Calculated properties

Q: What does WC give for TaNbCr4 (space group P63mc)?
A: The D(E) averaged from about 0.4 eV below to about 0.4 eV above EF is 1.009 states/eV per atom.

Task: estimate the HSE06@PBE result for potassium lead tribromide (KPbBr3) (space group Amm2).
Answer: theoretical energy gap 2.70 eV

Q: What does PBE give for a (110) film of NaTl (about 8 Å thick)?
A: The E_vac − EF is 3.13 eV.

Q: What does PBEsol give for B33 ZrNi (space group Cmcm)?
A: The a is 3.259 Å, the cell parameter along the b axis is 9.867 Å and the c is 4.020 Å.
In the lab, it shows a = 3.262, b = 9.972, c = 4.103 Å (orthorhombic Cmcm, 300 K, powder XRD, on the paper's own axes).

Q: What does PBE give for the Ir_Os defect in osmium (Os) (space group P63/mmc) (1/36 substitution)?
A: The ΔE_sub is -0.06 eV.

Task: estimate the PBE result for PtNi3Ge2Si2 (space group Amm2).
Answer: a 3.360 Å, cell parameter along the b axis 6.523 Å and c 9.762 Å

Task: estimate the PET-OMat-S+D3(BJ) (machine-learned potential) result for K4PtNiH4 (space group P4/mmm).
Answer: formation energy from the elements -0.17 eV per atom

Q: What does WC give for Ga2Al2AsP3 (space group Pm)?
A: The mixing enthalpy with respect to Pmc21 GaAlAs2 and Pmc21 GaAlP2 is 4.115 meV per atom.